First-principles data

monoclinic IrScCa2O6 in C2/m was studied in DFT-r2SCAN, where its largest atom-resolved magnetic moment equals 0.84 μ_B, its saturation magnetic polarisation Js equals 0.19 T, its magnitude of the spin polarization at the Fermi level equals 100 % and its min(E_non-FM) − EFM equals 18 meV per magnetic atom.
CsAuI2Cl in I4/mmm was studied in DFT-r2SCAN, where its E_form equals -0.98 eV atom⁻¹.
tetragonal calcium hydrogen difluoride in I-42d was studied in DFT-PBE, where its volume per atom equals 11.4 Å3/atom.
Within HSE06+D3, hexagonal Hg3AsTe4I in P63mc is found to have a computed bandgap of 1.67 eV.
Within DFT-r2SCAN, Ti4VOs2Cu in P4/mmm is found to have an E_form of -0.46 eV atom⁻¹.
Within DFT-HSE06, TlNO3 in R3m is found to have an E_form of -0.53 eV atom⁻¹. In the lab, TlNO3 (Pnma) shows a formation enthalpy of -244 kJ/mol (298 K).
Within DFT-HSE06, tetragonal VCs2F6 in I4/mmm is found to have a computed Eg^dir of 3.40 eV.
trigonal Ir2BaSb2 in P3221 was studied in DFT-r2SCAN, where its calculated density equals 9.79 g/cm³, its energy relative to the most stable decomposition products equals 103 meV per atom, its cohesive energy Ec equals 4.80 eV atom⁻¹ and its electronic DOS g(EF) equals 0.092 per eV per atom.
rhombohedral CrPdF6 in R-3 was studied in r2SCAN+U, where its net magnetic moment μ equals 0.00 μB per atom.
Ba(BrO3)2 in Fdd2 was studied in DFT-r2SCAN, where its E_form equals -0.74 eV atom⁻¹. Experiment gives Ba(BrO3)2 (phase not stated) a formation enthalpy of -171.65 kcal/mol (298 K).
Within r2SCAN+U, tetragonal CrTlNa2O4 in I-42m is found to have a net magnetic moment μ of 0.00 μB per atom.
D88 Zr5Si3 was studied in DFT-PBE, where its bulk modulus B equals 129 GPa.
Within DFT-HSE06, orthorhombic KAs2BrCl6 in Cmcm is found to have a computed Eg^dir of 3.68 eV.
tetragonal PbCdPo2 in P-421m was studied in r2SCAN+rVV10, where its calculated density equals 8.70 g/cm³, its energy relative to the most stable decomposition products equals 75 meV per atom and its cohesive energy Ec equals 2.57 eV atom⁻¹.
Within DFT-r2SCAN, monoclinic Be6Mn6Hf in C2/m is found to have an E_form of -0.08 eV atom⁻¹.
tetragonal Tc2MoBa3O9 in P4/mmm was studied in r2SCAN+U, where its E_form equals -2.54 eV atom⁻¹.
orthorhombic RhFeLiO4 in Imma was studied in r2SCAN+U, where its E_form equals -1.49 eV atom⁻¹.
monoclinic Fe2KSe2 in C2/m was studied in r2SCAN+rVV10, where its net magnetic moment μ equals 0.00 μB per atom.
Within diffusion Monte Carlo on cohesion (with LDA's fixed nodes), α-quartz-type boron arsenate is found to have an E_coh (DMC) of 5.23 eV atom⁻¹.
triclinic Ni3F10 in P-1 was studied in r2SCAN+U, where its net magnetic moment μ equals 0.15 μB per atom.
L21 AlNbCo2 was studied in DFT (LDA), where its net magnetic moment μ equals 0.43 μB per atom. In the lab, it shows a saturation moment per atom of 0.338 μB (at 4.2 or 5 K).
triclinic Co3P2O10H2 in P-1 (element: Co) was studied in PBEsol+U+V, where its average Hubbard interaction ⟨U⟩ by the linear-response (LR) method equals 7.91 eV, its linear-response inter-site V averaged over the ligands equals 1.16 eV and its PBEsol+U+V d-orbital weight at the VBM equals 9 %.
triclinic copper(II) arsenate in P-1 was studied in DFT-r2SCAN, where its volume per atom equals 11.9 Å3/atom. Experiment gives Cu3(AsO4)2 (P21/c) a volume of 11.89 Å³/atom (diffraction).
VAsO4 in I41md was studied in DFT-HSE06, where its net magnetic moment μ equals 0.00 μB per atom.
rock-salt CsH in Fm-3m was studied in DD-r2SCANH with spin-orbit coupling, where its excess of the smallest direct bandgap over the fundamental bandgap at the DD-r2SCANH level equals 0.00 eV.
rhombohedral thallium antimony telluride in R-3m was studied in DFT-HSE06, where its computed bandgap equals 0.42 eV.
Within DFT-HSE06, monoclinic lithium orthosilicate in Cm is found to have a computed Eg^dir of 7.69 eV.
tetragonal Ga5Ag8Mg3 in I4/mmm (ISPIN = 1) was studied in DFT-r2SCAN, where its volume per atom equals 17.1 Å3/atom.
Within rev-vdW-DF2, Li2HfS3 in P21/m (remark: the crystal is unstable) is found to have a reaction energy for loss of sulfur as a solid of 2.03 eV atom⁻¹.
Within r2SCAN+U, monoclinic FeLi2O3 in C2 is found to have a calculated density of 3.81 g/cm³ and an energy relative to the most stable decomposition products of 0 meV per atom.
Within r2SCAN+U+rVV10, orthorhombic W2HI5 in Amm2 is found to have a computed bandgap of 2.61 eV.
Within DFT-HSE06, cubic antiperovskite Na3OCl is found to have a computed Eg^dir of 3.58 eV.